Within vdW-DF-C09, Mg4STe3 (Amm2) is found to have a volume of 31.0 Å³ per atom.
KAs4O6I (P6/mmm) was studied in DFT-PBEsol, where its volume equals 18.5 Å³ per atom. Experimentally, it has a volume of 18.45 Å³/atom (diffraction).
Sn3Si2 (R-3m) was studied in DFT-PBEsol, where its volume equals 28.4 Å³ per atom.
KAgMgS2 (P2/c) was studied in DFT (LDA) (remark: doubtful: it relaxed to a cell whose proportions differ from the given one's by over 8%), where its volume equals 23.5 Å³ per atom.
LaVO4 (I41/a) (started as I41/a) was studied in BEEF-vdW, where its volume equals 13.9 Å³ per atom. As measured, LaVO4 (P21/c) has a volume of 13.90 Å³/atom (293 K, diffraction).
Within PET-MAD-S 1.6 (machine-learned potential), NaLuPo2 (R-3m) is found to have a volume of 32.3 Å³ per atom.
Within DFT-PBEsol, Rb2TiCl2I4 (C2/m) is found to have a volume of 34.8 Å³ per atom.
Within r²SCAN-L, SrPd2P4 (I4/mmm) is found to have a volume of 19.7 Å³ per atom.
Ti3C2As (P63/mmc) was studied in vdW-DF3-opt1, where its volume equals 12.0 Å³ per atom.
LiSr4B3N6 (Im-3m) was studied in DFT (LDA), where its volume equals 13.9 Å³ per atom. As measured, LiSr4B3N6 (Im-3m) has a volume of 14.80 Å³/atom (diffraction).
Within DFT-r2SCAN, Sb2B3P4As (R3m) is found to have a volume of 18.4 Å³ per atom.
Within r²SCAN+SOC, WPt2Cu (P4/mmm) is found to have a volume of 14.4 Å³ per atom.
Within DFT-HSE06, Zr3B4 (Immm) is found to have a volume of 12.0 Å³ per atom.
TiTaW2 (F-43m) was studied in r²SCAN+SOC, where its volume equals 16.4 Å³ per atom.
Within WC, SrInP (P3m1) is found to have a volume of 27.9 Å³ per atom.
Within GFN1-xTB (tight binding), Ga5NAs4 (R3m) is found to have a volume of 21.7 Å³ per atom.